Simulation summary

Q: What does r2SCAN give for TcSb in P63/mmc?
A: The mean atomic volume is 20 A^3/atom.

Q: What does PBEsol give for CrNbN in P4/nmm?
A: The mean atomic volume is 11 A^3/atom.
In the lab, it shows a volume of 11.36 Å³/atom (diffraction).

Task: estimate the r2SCAN result for Ce₂GdSi₆ in P6/mmm, No. 191.
Answer: mean atomic volume 20 A^3/atom

Q: What does r2SCAN give for Na₂NiInF₇ in Imma, No. 74?
A: The mean atomic volume is 13 A^3/atom.

Q: What does r2SCAN give for YRh3Tl2 in C2/m?
A: The mean atomic volume is 18 A^3/atom.

Q: What does r2SCAN give for Ca₂VN₃ in C2/c, No. 15?
A: The mean atomic volume is 14 A^3/atom.
As measured, Ca2VN3 (C2/c) has a volume of 14.09 Å³/atom (293 K, diffraction).

Task: estimate the r2SCAN result for Ba₂CoNbO₆ in Fm3̄m, No. 225.
Answer: mean atomic volume 13 A^3/atom

Task: estimate the PBE result for DyPdGe₂ in Immm, No. 71.
Answer: mean atomic volume 20 A^3/atom

Q: What does r2SCAN+rVV10 give for PuO2(OH)2·4H2O in P1?
A: The mean atomic volume is 10 A^3/atom.

Task: estimate the r2SCAN result for AgBS₃ in Pna2₁, No. 33.
Answer: mean atomic volume 18 A^3/atom

Q: What does r2SCAN give for TlPaF₆ in R3̄, No. 148?
A: The mean atomic volume is 17 A^3/atom.

Q: What does PBE give for beryllium tetraboride in Pnma, No. 62?
A: The mean atomic volume is 8 A^3/atom.